Simulation summary

## vacancy-ordered double perovskite Cs2TeBr6
hybrid DFT (HSE06) results
computed bandgap energy: 2.67 eV
experimental value: optical gap = 1.9 eV (powder, absorption edge)

## Be2Si2N3Sb in C2
DFT (r2SCAN) results
computed bandgap energy: 1.93 eV

## MgTlBiCl6 in P312, +1.2% isotropic strain within the (11-20) plane
hybrid DFT (HSE06) results
computed bandgap energy: 4.60 eV

## In3Ga3Sb2P4 in Cm, +0.8% biaxial strain in the (001) plane
DFT (r2SCAN) results
computed bandgap energy: 0.38 eV

## Na3As in Pm-3m
hybrid DFT (HSE06) results
computed bandgap energy: 0.84 eV

## L12 Ni3Fe, -1.2% isotropic strain within the (001) plane
hybrid DFT (HSE06) results
computed bandgap energy: 0.00 eV

## Nb6WAl in Pm-3
rev-vdW-DF2 results
computed bandgap energy: 0.00 eV

## CdSn2Se2Te in P3m1, -1.5% biaxial strain in the (0001) plane
DFT (r2SCAN) results
computed bandgap energy: 0.00 eV

## In4Se3S in R3m, +2% isotropic strain within the (0001) plane
DD-r2SCANH results
computed bandgap energy: 1.15 eV

## Cs2KNaOI2 in Immm
hybrid DFT (HSE06) results
computed bandgap energy: 2.77 eV

## Sc6TaVO2 in Fm-3m
DFT (LDA) results
computed bandgap energy: 0.00 eV

## In3Ga2Al2Sb7 in I-4m2
DFT (LDA) results
computed bandgap energy: 0.18 eV

## NbRhPb in F-43m
RS-DDH results
computed bandgap energy: 1.04 eV

## MgS in P42/mnm, at 6 GPa
DD-r2SCANH results
computed bandgap energy: 4.63 eV

## BaSr2Sb2 in P-3m1
revPBE0 results
computed bandgap energy: 2.44 eV

## InGaS2Se in Cm, +1.5% isotropic strain within the (001) plane
DFT (LDA) results
computed bandgap energy: 0.21 eV

## CsBiN in C2/m, +1% isotropic strain within the (010) plane
hybrid DFT (HSE06) results
remark: doubtful: it relaxed to a cell whose proportions differ from the given one's by over 8%
computed bandgap energy: 0.00 eV

## Cu2MnSiSe4 in I-42m, +1.6% biaxial strain in (001), no Poisson relaxation
hybrid DFT (HSE06) results
computed bandgap energy: 1.72 eV

## Cs2GaCl5 in I4mm
hybrid DFT (HSE06) results
computed bandgap energy: 4.93 eV

## rhombohedral MoS2, uniaxial strain ∥ [11-20]: +1.5%
HSE06+D3(BJ) results
computed bandgap energy: 1.39 eV

## HgO in R3m
sX-LDA results
computed bandgap energy: 0.00 eV
experimental value: HgO (Pnma): band gap = 2.21 eV (300 K)

## InGa2P3 in P3m1
DFT-PBEsol results
computed bandgap energy: 0.94 eV

## Cs2MoOBr5 in I4mm, +1.5% isotropic strain within the (001) plane
PBEsol+U results
computed bandgap energy: 2.24 eV

## AgPbBr3 in Pm, +2.4% isotropic strain within the (001) plane
sX-LDA results
computed bandgap energy: 3.33 eV